First-principles data

Calculations on InAl2PAs2 in P3m1 (+2% uniaxial strain along [0001]) with GFN1-xTB (tight binding) yield a V/N of 23.4 Å³ per atom. With LDA, we obtain for BC8 Si a V/N of 17.9 Å³ per atom. In the lab, it shows a volume of 18.26 Å³/atom (diffraction). With LDA, we obtain for K4Br2IClF4 in Amm2 a V/N of 22.0 Å³ per atom. Calculations on La4Se3SCl4 in Pm (ε_biax = +2.4% in the (001) plane) with PET-OMat-S (machine-learned potential) yield a V/N of 25.9 Å³ per atom. Calculations on chalcopyrite GaLiTe2 with PBEsol yield a V/N of 29.4 Å³ per atom. Calculations on ZnMgRbBO3Br2 in R3 with LDA+U yield a V/N of 22.1 Å³ per atom. With WC, we obtain for ordered In0.5Ga0.5P0.5Sb0.5 in R3m a V/N of 27.5 Å³ per atom. With PET-MAD-S 1.6 (machine-learned potential), we obtain for InSnRbCl6 in P312 a V/N of 33.9 Å³ per atom. Calculations on ordered Ga0.75Al0.25P0.25As0.75 in R3m (ε_biax = +1.2% in the (11-20) plane) with PET-OMAD-S (machine-learned potential) yield a V/N of 22.5 Å³ per atom. With PET-MAD-S 1.6 (machine-learned potential), we obtain for Bi3AuCu2Ba6 in Immm a V/N of 36.6 Å³ per atom. Calculations on Ga4B2As3Sb3 in P3m1 (+1.5% biaxial strain in the (0001) plane) with PBEsol+D3(BJ) yield a V/N of 22.3 Å³ per atom. Calculations on CdCN2 in R-3m with PBEsol0 yield a V/N of 13.0 Å³ per atom. In experiments on CdCN2 (R-3m), the volume is 13.10 Å³/atom (diffraction). Calculations on RbHSe in P2_1/m with r2SCAN yield a V/N of 29.4 Å³ per atom. With r2SCAN, we obtain for GaAgSTe in I2_12_12_1 a V/N of 25.7 Å³ per atom. Calculations on Rb4PdPtH4 in Cmmm with PET-MAD-S 1.6 (machine-learned potential) yield a V/N of 23.0 Å³ per atom. With BLYP, we obtain for PdIn2ClBr3 in Amm2 a V/N of 38.0 Å³ per atom. With r²SCAN+rVV10+SOC, we obtain for TlF in P4/nmm a V/N of 20.2 Å³ per atom. Measurements on it find a volume of 21.91 Å³/atom (diffraction). With r2SCAN, we obtain for HgK2Cl4 in C2/m a V/N of 29.2 Å³ per atom. Experiment gives HgK2Cl4 (Pnma) a volume of 30.60 Å³/atom (diffraction). With r2SCAN, we obtain for CaSnN2 in I-42d a V/N of 15.8 Å³ per atom. Calculations on CuPtW in P-6m2 with r²SCAN+SOC yield a V/N of 14.1 Å³ per atom. With BEEF-vdW, we obtain for InAgSc2 in Fm-3m a V/N of 21.9 Å³ per atom. With HISS+SOC, we obtain for GeSiC in Cm a V/N of 13.9 Å³ per atom. With LDA, we obtain for SnFeMn2 in F-43m (remark: doubtful) a V/N of 12.4 Å³ per atom. Calculations on Al3Rh4Ti in P4/mmm with r2SCAN yield a V/N of 13.6 Å³ per atom.